Calculated properties

Q: What does PBEsol give for lithium niobite (LiNbO₂) (space group P6₃/mmc) (at 16 GPa)?
A: The V/N is 8.6 Å^3/atom.
In experiments on LiNbO2 (P63/mmc) at ambient pressure, the volume is 9.66 Å³/atom (diffraction).

Q: What does PET-OMat-S+D3(BJ) (machine-learned potential) give for CaC2-type barium dioxide (at 5 GPa)?
A: The lattice thermal conductivity (κ_xx + κ_yy + κ_zz)/3 at 300 K is 6.103 W/m·K, the lattice thermal conductivity κ_⊥ (normal to c) at 300 K is 6.478 W/m·K, the κ_ph ∥ c at 300 K is 5.355 W/m·K and the isotropic average of the lattice thermal conductivity tensor at 300 K in the absence of isotopic disorder is 6.125 W/m·K.

Task: estimate the PBEsol result for L21 AlCu₂Zr.
Answer: elastic constant C44 68.41 GPa, Poisson's ratio (Voigt–Reuss–Hill average) 0.337, longitudinal sound velocity v_l (polycrystalline) 5.506 km/s, polycrystalline transverse sound velocity 2.733 km/s and θ_D from elastic constants 372.7 K

Q: What does PBEsol give for lanthanum monoselenide (LaSe) (space group Fm3̄m) (on the lattice of LaS)?
A: The elastic constant C44 is 11.63 GPa, the free-carrier plasma energy averaged over all directions is 6.001 eV, the ρ × λ (directional average) is 10.97 10⁻¹⁶ Ω m² and the Poisson's ratio (Voigt–Reuss–Hill average) is 0.351.

Task: estimate the PBEsol result for BiRbS₂ (space group R3̄m).
Answer: elastic constant C33 69.28 GPa, elastic constant C44 26.84 GPa, Poisson's ratio (Voigt–Reuss–Hill average) 0.261, longitudinal sound velocity v_l (polycrystalline) 3.715 km/s, polycrystalline transverse sound velocity 2.112 km/s and θ_D from elastic constants 230.1 K

Task: estimate the PBEsol result for ZrTi₂C₃ (space group P3̄m1).
Answer: bulk resistivity at room temperature 14.8 μΩ-cm

Q: What does PBEsol give for antifluorite dirubidium selenide (space group Fm3̄m) (remark: doubtful)?
A: The orientationally averaged effective hole mass (harmonic average) is 2.344 mₑ.

Q: What does PBEsol give for chalcopyrite-type LiPN₂ (at 5 GPa)?
A: The min. optical phonon freq. at Γ (imag. as negative) is 343.4 cm^-1, the lattice thermal conductivity (κ_xx + κ_yy + κ_zz)/3 at 300 K is 52.02 W/m·K, the lattice thermal conductivity κ_⊥ (normal to c) at 300 K is 50.05 W/m·K, the κ_ph ∥ c at 300 K is 55.97 W/m·K and the isotropic average of the lattice thermal conductivity tensor at 300 K in the absence of isotopic disorder is 54.47 W/m·K.